Calculated properties

1. KBi(SeO₄)₂ [R3̄]: r²SCAN volume 15.6 Å³ per atom
2. Na₂SnSe₃ [C2/m]: r2SCAN+rVV10 volume 24.1 Å³ per atom
3. TaIr₅P [P4/mmm]: r²SCAN volume 14.6 Å³ per atom
4. SbO2F [P21/c]: r2SCAN+rVV10 volume 12.1 Å³ per atom
5. Na3ScIr2O9 [C2/c]: r²SCAN volume 11.4 Å³ per atom
6. Mg7Al2O10 [P2/m]: r2SCANh volume 9.2 Å³ per atom
7. GaNb₄Te₄Se₄ [F4̄3m]: GGA-PBE volume 26.0 Å³ per atom
8. TlSbF4 [P21/c]: r²SCAN volume 17.8 Å³ per atom [expt.: volume = 18.04 Å³/atom (diffraction)]
9. KCr₂O₂N [R3̄m]: r²SCAN volume 11.0 Å³ per atom
10. ScB₄ [P4/mbm]: r²SCAN volume 9.4 Å³ per atom
11. La2BrCl2 [P-3m1]: HSEsol volume 33.2 Å³ per atom
12. ferberite (iron(II) tungstate) [P2/c]: r²SCAN volume 11.0 Å³ per atom [expt.: volume = 11.66 Å³/atom (diffraction)]